Formula	Space group	Case	Functional	Remark	Result	observed
SnBi2Se2Te2	R3m	two-dimensional crystal, layer number N = 1	rev-vdW-DF2	-	cleavage energy 0.46 J/m2	-
Hf2ZrTa3N6	P3m1	Nb on the Ta site (Nb(Ta)) (site 3 of 3), Nb doping level: 16.7%	LAK	-	density of states within about 0.4 eV of the Fermi level 0.288 states/eV per atom	-
AuSb2GaTe5	P3m1	neutral Te vacancy (site 4 of 5), 36-atom cell	rVV10	-	mean outward shift of the defect site's first shell of neighbours -0.067 Å; largest shift of a host atom 0.286 Å	-
W2TiSnS8	C2/m	-	GGA-PBEsol	doubtful: the cell and its end members may not have kept one structure	energy of mixing from WSnS4 and WTiS4 in the Imma structure -10.07 meV/atom	-
TaVNb2O10	P1	-	HSE03	doubtful: it includes the strain energy of another functional's geometry	energy of mixing from TaNbO5 and VNbO5 in the Cm structure 21.53 meV/atom	-
In4SeS3	Pm	-	GGA-PBEsol	-	mean distance from S to its 3 nearest neighbours 2.560 Å; mean distance from Se to its 3 nearest neighbours 2.669 Å	-
Ca2Pd2Ge	Fdd2	-	PET-OMat-S (machine-learned potential)	-	energy of formation -0.79 eV/atom	-
VOBr	-	sheet	PBE+rVV10L+U	-	largest spin moment on one atom 1.989 μB	-
molybdenum disulfide	-	two-dimensional crystal	WC	-	electron affinity 4.34 eV	-
ordered W0.5Mo0.5S2	P-6m2	Bi on the Mo site (Bi(Mo)), 1 of 4 replaced	LDA	doubtful: it includes the strain energy of another functional's geometry	substitution energy 6.64 eV	-
SnSSe	C2/m	-	PBEsol+D3	-	computed smallest direct gap 1.080 eV	-
Sr2FeO4	-	(001) film, about 12 Å thick (on the ordered crystal's own axes), with Mg for the outermost Sr	GGA-PBEsol	-	work function 4.72 eV	-
HfSSe	P3m1	sheet, 3 layers	HSE06@PBE	-	computed smallest direct gap 2.523 eV	-
LiAgSe(100) surface	P21	8.2 Å slab	PET-OMat-S (machine-learned potential)	-	surface energy 0.25 J/m2	-
MoTaS2Se2	P3m1	neutral S on the Ta site (S(Ta)), 24-atom cell, chemical potentials of the pure elements	WC	doubtful: it includes the strain energy of another functional's geometry	defect formation energy 4.42 eV	-
α-quartz SiO2	P3121	-	MACE-MPA-0 (machine-learned potential)	-	volume 13.4 Å³/atom	volume = 13.03 Å³/atom (diffraction)
phenacite-type germanium nitride(0001) surface	-	6.2 Å slab	GGA-PBE	-	ionization energy 6.20 eV	-
ThCu2Ge2	-	(100) thin film, film thickness ~8 Å, plane indexed on the ordered lattice, Ni replacing the outermost Cu atoms	GGA-PBEsol	-	work function 4.09 eV	-
lithium manganese(III) oxide	P2/c	Sn on the Mn site (Sn(Mn)), 1 of 8 replaced	GGA-PBEsol	-	substitution energy 1.97 eV	-
CsCNS(100) surface	Pnma	4.1 Å slab	TPSS	doubtful: it includes the strain energy of another functional's geometry	surface energy 0.04 J/m2	-
BaTl2	P63/mmc	-	LDA	doubtful	density of states within about 0.2 eV of the Fermi level 0.184 states/eV per atom	-
IrCo	R-3m	neutral Co on the Ir site (Co(Ir)), biaxial ε∥ = -1.5% in (0001) ({111} in cubic indices), 32 atoms/cell	PW91	not the ground state	density of states within about 0.4 eV of the Fermi level 1.350 states/eV per atom; spin polarisation near the Fermi level -20.29 %; net spin moment of the cell 30.69 μB; largest spin moment on one atom 1.674 μB	-
2H-silicon carbide(10-10) surface	P63mc	film thickness: 5.4 Å, termination: H	HSE06@PBE	-	computed band gap 4.48 eV	bulk SiC (2H, P63mc): band gap = 3.33 eV (indirect, exciton gap)
pyrite-type copper disulfide	-	-	r2SCAN+D4	-	density of states within about 0.4 eV of the Fermi level 0.475 states/eV per atom	-